Computed values

## cubic cadmium(II) sulfide [#216], strained +3% in shear between [110] and [001]
PBEsol results
lowest optical phonon at the zone centre (negative if imaginary): 231.8 cm⁻¹
mean lattice thermal conductivity at 300 K: 14.63 W/(m K)
mean lattice thermal conductivity at 300 K with a single isotope of each element: 15.39 W/(m K)
observed: unstrained CdS (P63mc): thermal conductivity 20 W/(m K) (283 K, handbook value)

## SrZrF6 [Fm-3m]
HSE06 results
lowest optical phonon at the zone centre (negative if imaginary): 32.79 cm⁻¹

## LaPdAgGa2 [I-4m2]
SevenNet-l3i5 (machine-learned potential) results
lowest optical phonon at the zone centre (negative if imaginary): 59.17 cm⁻¹

## A15 Ta3Au [Pm-3n], +1% biaxial strain in the (001) plane
HSE06 results
lowest optical phonon at the zone centre (negative if imaginary): 73.20 cm⁻¹

## Pd2W [#71]
PBEsol results
lowest optical phonon at the zone centre (negative if imaginary): 122.0 cm⁻¹
electron-phonon coupling constant λ: 0.365
electrons' mean free path at 300 K: 7.226 nm

## Be2CuGaS4 [#121]
r²SCAN results
lowest optical phonon at the zone centre (negative if imaginary): 125.8 cm⁻¹
mean electronic relative permittivity: 5.991
long-wavelength refractive index (mean over directions): 2.448
birefringence (extraordinary less ordinary index): 0.021

## ordered Mg0.25Cd0.5Hg0.25Te [#111]
SG4 results
lowest optical phonon at the zone centre (negative if imaginary): 20.35 cm⁻¹

## NbNi4Pt [#216]
PBEsol results
lowest optical phonon at the zone centre (negative if imaginary): 123.6 cm⁻¹

## Br6CsV [#12]
PET-OMat-S (machine-learned potential) results
lowest optical phonon at the zone centre (negative if imaginary): 26.75 cm⁻¹

## AsBaCoO6 [#149], fixed BaRhAsO6 cell
HSE06 results
lowest optical phonon at the zone centre (negative if imaginary): 81.74 cm⁻¹

## GeO9Sr3Ti2 [#164]
MACE-MPA-0 (machine-learned potential) results
lowest optical phonon at the zone centre (negative if imaginary): 102.5 cm⁻¹

## HgPbS2 [#115], P = 2 GPa
N12 results
lowest optical phonon at the zone centre (negative if imaginary): 24.09 cm⁻¹